Simulation summary

HSE06 run on Ir1 Si2 (No. 140) (remark: without LO-TO splitting) finished: top zone-centre optical mode = 489 1/cm
GAM run on Sb3 Se2 (No. 166) finished: D(E) averaged from about 0.2 eV below to about 0.2 eV above EF = 0.800 states/eV per atom
r2SCAN+SOC run on Ag2 La1 P2 Sr1 (No. 164) finished: calculated VBM–CBM gap = 0.00 eV
r²SCAN run on Hf2 O1 Ti2 (No. 123), uniaxially strained by +2% along [110] finished: lowest optical-branch frequency at the BZ center (negative for an imaginary mode) = 134.4 1/cm
GGA-PBEsol run on Ni1 Rh1 Ta1 (No. 194) finished: volume = 13.7 A^3/atom
GGA-PBEsol run on C4 Hf1 V1 W2 (No. 139) finished: C33 = 761.2 GPa, C44 = 153.8 GPa, isotropic Poisson ratio (VRH) = 0.249, longitudinal acoustic velocity (polycrystalline average) = 6.838 km/s, aggregate shear-wave velocity VS = 3.953 km/s, θD from elastic constants = 600.2 K
AM05 run on La6P4SeS (C2/m) finished: calculated VBM–CBM gap = 0.00 eV
HSE06 run on Pt2 Ta1 (No. 139) finished: D(E) averaged from about 0.2 eV below to about 0.2 eV above EF = 0.294 states/eV per atom, average Fermi velocity = 6.672 10⁵ m/s
mBEEF run on Cr5 Mo3 (No. 123) finished: volume = 12.7 A^3/atom
r²SCAN run on SrCaLa4C2Sn2 (I4/mmm) finished: formation energy per atom = -0.57 eV per atom
PBEsol+D4 run on wurtzite GaP (No. 186) finished: lowest optical-branch frequency at the BZ center (negative for an imaginary mode) = 72.33 1/cm, mean clamped-ion dielectric constant = 10.28, zero-frequency electronic refractive index (directional average) = 3.206; vs experiment: GaP (F-43m): electronic permittivity 9.11 (300 K), refractive index 3.3 (300 K)
r²SCAN run on Te (No. 148), under an applied pressure of 1 GPa finished: volume = 34.6 A^3/atom; vs experiment: Te (P3121) at ambient pressure: volume 34.00 Å³/atom (diffraction)